{"formula": "NiO", "sg": "P42/mmc", "xc": "HSE06", "calculated minimum direct band gap [eV]": 2.300, "measured": "NiO (R-3m): band gap = 4.0 eV (powder, O K-edge x-ray emission and absorption)"}
{"formula": "chalcopyrite AgGaS2 (110) surface", "sg": "I-42d", "case": "10.0 Å thick layer", "xc": "revPBE", "calculated minimum direct band gap [eV]": 1.813, "measured": "bulk AgGaS2 (chalcopyrite, I-42d): band gap = 2.7 eV (298 K)"}
{"formula": "AlAs (110) surface", "case": "10.0 Å thick layer", "xc": "HSEsol", "calculated minimum direct band gap [eV]": 1.920, "measured": "bulk AlAs (zincblende, F-43m): smallest direct gap = 3.03 eV (300 K, excitonic gap, high impurity content, photoluminescence)"}
{"formula": "Ba2OS (11-20) surface", "sg": "R-3m", "case": "4.1 Å thick layer", "xc": "HSEsol", "calculated minimum direct band gap [eV]": 3.142}
{"formula": "wurtzite GaAs (11-20) surface", "sg": "P63mc", "case": "10.0 Å thick layer", "xc": "HSE06@PBE", "calculated minimum direct band gap [eV]": 1.920, "measured": "bulk GaAs (sphalerite, F-43m): band gap = 1.43 eV (at Γ)"}
{"formula": "β-PtI2 (010) surface", "sg": "P21/c", "case": "8.5 Å thick layer", "xc": "HSE06", "remark": "doubtful: the step to a band edge, which was taken from another method's bands, may not hold here", "calculated minimum direct band gap [eV]": 0.859}
{"formula": "β-Si3N4", "sg": "P63/m", "case": "(0001) surface, 4.4 Å film", "xc": "HSE06", "calculated minimum direct band gap [eV]": 2.654, "measured": "bulk Si3N4 (c (cubic), Fd-3m): band gap = 4.8 eV"}
{"formula": "Na3I2Br (11-20) surface", "sg": "P-6m2", "case": "4.3 Å thick layer", "xc": "PBE+D3(BJ)", "calculated minimum direct band gap [eV]": 4.531}
{"formula": "ZnSiO3", "sg": "C2/m", "case": "(100) surface, 11.8 Å film", "xc": "HSE06@PBE", "calculated minimum direct band gap [eV]": 3.312}
{"formula": "SnGeSSe", "sg": "Pmc21", "xc": "HSE06@PBE", "calculated minimum direct band gap [eV]": 1.371}
{"formula": "Bi2TeSe2", "sg": "C2/m", "xc": "HSE06", "calculated minimum direct band gap [eV]": 0.489, "measured": "Bi2TeSe2 (alloy, R-3m): band gap = 0.25 eV (ARPES at 10-80 K)"}
{"formula": "ferroelectric LiTaO3 (11-20) surface", "case": "10.4 Å thick layer", "xc": "HSE06@PBE", "calculated minimum direct band gap [eV]": 5.274, "measured": "bulk LiTaO3 (R3c): smallest direct gap = 4.9 eV (298 K)"}
{"formula": "HgSnCO", "sg": "R3m", "case": "(11-20) surface, 7.2 Å film", "xc": "r2SCANh", "calculated minimum direct band gap [eV]": 1.425}
{"formula": "polar orthorhombic ZrO2", "xc": "HSE06@PBE", "calculated minimum direct band gap [eV]": 6.024, "measured": "ZrO2 (monoclinic, P21/c): smallest direct gap = 5.3 eV (electron energy loss spectroscopy)"}
{"formula": "GaP (110) surface", "case": "7.7 Å thick layer", "xc": "PBE0@PBE", "calculated minimum direct band gap [eV]": 3.182, "measured": "bulk GaP (F-43m): smallest direct gap = 2.76 eV (E0 transition)"}
{"formula": "orthorhombic MgSiN2 (100) surface", "case": "5.3 Å thick layer", "xc": "PBE0@PBE", "calculated minimum direct band gap [eV]": 4.327, "measured": "MgSiN2 (Pna21): smallest direct gap = 6.35 eV (film, optical transmittance)"}